Simulation summary

- half-Heusler TiCoSb (space group F-43m): MS2 incompressibility 155 GPa
- corundum (Al2O3): SCAN incompressibility 262 GPa; vs observed: bulk modulus = 250 GPa (corundum)
- NiSO4·H2O (space group C2/c): vdW-DF3-opt2, Reuss's bound, as under hydrostatic pressure incompressibility 67 GPa; vs observed: bulk modulus = 60 GPa (monoclinic kieserite type (alpha), high-pressure crystallography)
- TbPO4 (space group I41/amd): vdW-DF3-opt2 incompressibility 150 GPa
- rock-salt YbSe: OFR2 incompressibility 58 GPa; vs observed: bulk modulus = 61 GPa (298 K)
- cubic InP (space group F-43m): HSE06+D3 incompressibility 76 GPa; vs observed: bulk modulus = 71 GPa (cubic)
- rock-salt YSb (space group Fm-3m): r²SCAN+rVV10 incompressibility 66 GPa; vs observed: bulk modulus = 58 GPa (synchrotron powder X-ray diffraction under pressure)
- brownmillerite Sr2Co2O5 (space group Ima2): B3LYP incompressibility 86 GPa
- LiCrGe2O6 pyroxene: PET-OMat, Reuss's bound at 300 K, on a structure that the potential relaxed and DFT didn't incompressibility 90 GPa
- perovskite KNiF3 (space group Pm-3m): r²SCAN+D3 incompressibility 92 GPa; vs observed: bulk modulus = 85.07 GPa (cubic perovskite, 298 K, adiabatic, from single-crystal elastic constants, ultrasonic pulse)
- delafossite CoPdO2: HSEsol incompressibility 256 GPa; vs observed: bulk modulus = 224 GPa (delafossite, 3rd-order Birch-Murnaghan fit, high-pressure XRD)
- D024 TiNi3: vdW-DF3-opt2 incompressibility 204 GPa
- CuCrO2 (space group R-3m): r²SCAN+D3 incompressibility 176 GPa; vs observed: bulk modulus = 156.7 GPa (powder, high-pressure X-ray diffraction)
- huntite-type YAl3(BO3)4: SCAN, Reuss's bound, as under hydrostatic pressure incompressibility 199 GPa
- NbRh3 (space group Pm-3m): r²SCAN+D4 incompressibility 281 GPa
- B2 LaAg: r²SCANh incompressibility 56 GPa; vs observed: bulk modulus = 48.9 GPa (270 K, from measured elastic constants)
- cubic KTaO3: PBE0 incompressibility 213 GPa; vs observed: bulk modulus = 235 GPa (cubic perovskite, adiabatic)
- Ti2SnC MAX phase (space group P63/mmc): BEEF-vdW incompressibility 134 GPa; vs observed: bulk modulus = 152 GPa (211 MAX phase, hexagonal, powder, 300 K, high-pressure synchrotron XRD in DAC)
- zinc-blende AlP (space group F-43m): HSE06+D3 incompressibility 97 GPa; vs observed: bulk modulus = 95 GPa
- C15 ZrFe2 (space group Fd-3m): DFT (r2SCAN) incompressibility 134 GPa; vs observed: bulk modulus = 148.2 GPa (C15 Laves, polycrystal, corrected for porosity, ultrasonic pulse-echo)
- argutite (GeO2): B3LYP, Reuss's bound, as under hydrostatic pressure incompressibility 220 GPa; vs observed: bulk modulus = 257.6 GPa (rutile structure, 298 K, adiabatic)
- tetragonal CsPb2Br5 (space group I4/mcm): rVV10 incompressibility 20 GPa; vs observed: bulk modulus = 11.5 GPa (tetragonal layered, high-pressure diffraction)
- brucite Mg(OH)2: PBE0 incompressibility 45 GPa; vs observed: bulk modulus = 42 GPa (brucite)
- NaCl-type LiH: BLYP incompressibility 35 GPa; vs observed: bulk modulus = 32.4 GPa